First-principles data

Pt3Rh intermetallic (Pm-3m) (at 6 GPa) was studied in DFT-HSE06, where its volume equals 14.4 Å³ per atom. Within PET-OMat-S (machine-learned potential), HfCdGa2 intermetallic (C2/m) is found to have a volume of 18.5 Å³ per atom. ordered Hg0.25Zn0.75Te (Amm2) was studied in DFT-r2SCAN, where its volume equals 30.2 Å³ per atom. Within DFT-r2SCAN, CsInW2O8 (P-3m1) is found to have a volume of 20.4 Å³ per atom. Within HSE06+D3, CSe2 (Cmce) (remark: doubtful: two programs disagree under rVV10) is found to have a volume of 33.1 Å³ per atom. TiHfCAs (P-6m2) was studied in SCAN, where its volume equals 14.3 Å³ per atom. Ti6Mo2CuNi3 intermetallic (I4mm) was studied in DFT-PBEsol, where its volume equals 14.0 Å³ per atom. Within EAM (force field), Ni3Pd intermetallic (Fmmm) is found to have a volume of 12.0 Å³ per atom. MnCo5Pt2 intermetallic (I4/mmm) was studied in optB86b-vdW, where its volume equals 12.1 Å³ per atom. MgLa2SnO6 (R-3) was studied in OFR2, where its volume equals 12.7 Å³ per atom. Within DFT-r2SCAN, TaMo6 (R-3m) (-1% biaxial strain in the (0001) plane) is found to have a volume of 15.8 Å³ per atom. Within DFT-PBEsol, the manganese silicide MnSi (Pm-3m) is found to have a volume of 10.6 Å³ per atom. When MnSi (P213) is measured, the volume is 11.84 Å³/atom (diffraction). α′-Ga2S3 (Cc) was studied in PET-OMAD-S (machine-learned potential), where its volume equals 21.3 Å³ per atom. As measured, Ga2S3 (Cc) has a volume of 21.34 Å³/atom (294 K, diffraction). Within DFT-r2SCAN, Ti3Zn2Al intermetallic (Cmmm) is found to have a volume of 15.5 Å³ per atom. TaMo3 intermetallic (P2/m) was studied in optB88-vdW, where its volume equals 16.3 Å³ per atom. Within DFT-HSE06, AlInAsBi (Pmm2) is found to have a volume of 30.0 Å³ per atom. Within MACE-MPA-0+D3(BJ) (machine-learned potential), CClF3 (Cmc21) (at 2 GPa) is found to have a volume of 14.4 Å³ per atom. Within DFT (LDA), fluorite-type PtAl2 (-3.6% uniaxial strain along [001]) is found to have a volume of 16.7 Å³ per atom. When unstrained PtAl2 (Fm-3m) is measured, the volume is 17.20 Å³/atom (diffraction). Within DFT-PBEsol, Y2Ir2In intermetallic (Immm) (-3% biaxial strain in the (100) plane) is found to have a volume of 20.3 Å³ per atom. HgCd3Se2Te2 (Cmm2) was studied in DFT (LDA), where its volume equals 30.3 Å³ per atom. Within DFT-r2SCAN, the titanium aluminum antimonide TiAlSb (P4/nmm) is found to have a volume of 19.5 Å³ per atom. Ga3AlN4 (R3m) was studied in SG4, where its volume equals 11.1 Å³ per atom. NbCu2 intermetallic (I4/mmm) was studied in rMS-RPBEl, where its volume equals 13.7 Å³ per atom. the beryllium mercury telluride BeHg3Te4 (P-43m) was studied in DFT-PBEsol, where its volume equals 30.9 Å³ per atom. Within DFT-HSE06, GaAl3BAs5 (R3m) (-0.75% biaxial strain in the (0001) plane) is found to have a volume of 20.8 Å³ per atom. Within DFT-r2SCAN, In3GaAs3Sb (Pm) (-1.5% uniaxial strain along [001]) is found to have a volume of 28.5 Å³ per atom. CaLa2Zn intermetallic (P4/mmm) was studied in OFR2, where its volume equals 32.5 Å³ per atom. the vanadium molybdenum nitride VMoN2 (P-3m1) was studied in MACE-MPA-0 (machine-learned potential), where its volume equals 9.5 Å³ per atom. Within DFT-r2SCAN, TiPd5 intermetallic (Cmmm) is found to have a volume of 14.8 Å³ per atom. Within PET-MAD-S 1.6 (machine-learned potential), GaAlPSb (R3m) is found to have a volume of 24.5 Å³ per atom. MnFeCoSn intermetallic (Pmmm) was studied in DFT-r2SCAN (remark: doubtful), where its volume equals 14.3 Å³ per atom. Within DFT-PBEsol, TaNbAs2P2 (P-1) is found to have a volume of 16.7 Å³ per atom.